compound & space group & system & theory & result & experiment \\
\hline
CdZn2Ge3As2P4 & I-42d & - & DFT (r2SCAN) & net magnetic moment μ 0.0 μB/atom & - \\
NaCuO$_2$ & Cmcm & temperature: 300 & Boltzmann equation in PET-MAD, on a structure that the potential relaxed and DFT didn't & MLIP-BTE fraction of phonon thermal conductivity arising from intermode tunneling at room temperature 4.32 %; relative weight of the four-phonon channel in the scattering of phonons that carry heat, from MLIP-based Boltzmann transport at room temperature 15.3 %; κ-weighted median phonon MFP (MLIP, BTE, 300 K) 10.3 nm; a-axis lattice thermal conductivity at room temperature (BTE, machine-learned potential) 4.09 W m-1 K-1; b-axis lattice thermal conductivity at room temperature (machine-learned interatomic potential, phonon BTE) 4.58 W m-1 K-1; lattice thermal conductivity along [001] at room temperature obtained by solving the BTE with MLIP force constants 18.37 W m-1 K-1 & - \\
KSn$_2$N$_2$ & R$\bar{3}$m & - & r²SCAN+rVV10 & volume per atom 17 Å3/atom & - \\
Zr$_2$OsPtSb$_2$ & I$\bar{4}$2d & - & Meep, on r²SCAN with the gap of HSE06 & polarization extinction ratio (PER) of the wire grid at 365 nm 51.7 dB; 365 nm transmittance as a wire-grid polarizer 56 % & - \\
ordered BiOI$_{0.5}$Cl$_{0.5}$ & P4/nmm & (001) surface & r²SCAN+rVV10 & specific surface energy 0.1 J/m2 & - \\
In11HfSn4O24 & C2 & - & r²SCAN+rVV10 & net magnetic moment μ 0.0 μB/atom & - \\
orthorhombic Cu$_3$Ge & - & start: r²SCAN & G0W0@r²SCAN & G0W0 electron lifetime at 2 eV 18.5 fs; single-shot GW inelastic MFP of excited electrons at 2 eV 15.1 nm; G0W0 quasiparticle lifetime of holes 2 eV below the Fermi level 19.9 fs; hole IMFP at 2 eV (G0W0) 6.0 nm; single-shot GW inelastic MFP of excited electrons at 5 eV 3.5 nm & - \\
BN & P4$_2$/mcm & - & HSEsol & calculated E$_g$ 3.3 eV & BN (hexagonal layered, P63/mmc): band gap 6.08 eV (two-photon excitation spectroscopy) \\
ZnBeS$_2$ & P$\bar{4}$m2 & - & hybrid DFT (HSE06) & net magnetic moment μ 0.0 μB/atom & - \\
BaCo$_2$Ge$_2$ & I4/mmm & - & DFT (r2SCAN) & ΔE$_f$ -0.3 eV atom⁻¹ & - \\
ScB & R-3m & - & r²SCAN+rVV10 & incompressibility 118 GPa & - \\
Fe$_3$Ni & P4/mmm & (210) surface & DFT (r2SCAN) & specific surface energy 2.6 J/m2 & - \\
LiI$_2$ & Cm & - & r²SCAN+D4 & calculated direct gap E$_g$^dir 1.53 eV & - \\
LaZnON & R3m & - & hybrid DFT (HSE06) & net magnetic moment μ 0.0 μB/atom & - \\
KVWO$_6$ & Cc & - & DD-r²SCANH with spin-orbit coupling & lowest direct band-to-band transition energy minus band gap in DD-r2SCANH 0.30 eV & - \\
TlCuO & I$\bar{4}$m2 & - & r²SCAN+U & density 8.23 g/cm³; energy above the lowest-energy combination of other phases 8 meV atom⁻¹ & - \\
Ru$_2$AlP & P2$_1$ & - & DFT (r2SCAN) & incompressibility 199 GPa & - \\
InSiAs & Imm2 & - & r²SCAN+rVV10 & incompressibility 68 GPa & - \\
PbYBiZrO$_6$ & R3 & (02$\bar{2}$1) surface & r²SCAN+rVV10 & specific surface energy 1.1 J/m2 & - \\
Cr$_2$O$_3$F & Pmn2$_1$ & - & DFT (r2SCAN) & volume per atom 10 Å3/atom & - \\
WO$_2$ & P2$_1$/c & - & r²SCAN+U & ΔE$_f$ -1.8 eV atom⁻¹ & formation enthalpy -570 kJ/mol, or -1.97 eV/atom (298 K) \\
Li2CrO3 & C2/m & - & r²SCAN+U & volume per atom 8 Å3/atom & - \\
YMg$_3$Hf$_{12}$C$_4$N$_{12}$ & Fmm2 & - & DFT (r2SCAN) & rigidity modulus 188 GPa; tensile modulus 448 GPa & - \\
CaCuZn$_4$ & P$\bar{6}$m2 & (21$\bar{3}$0) surface & DFT-PBEsol & specific surface energy 1.2 J/m2 & - \\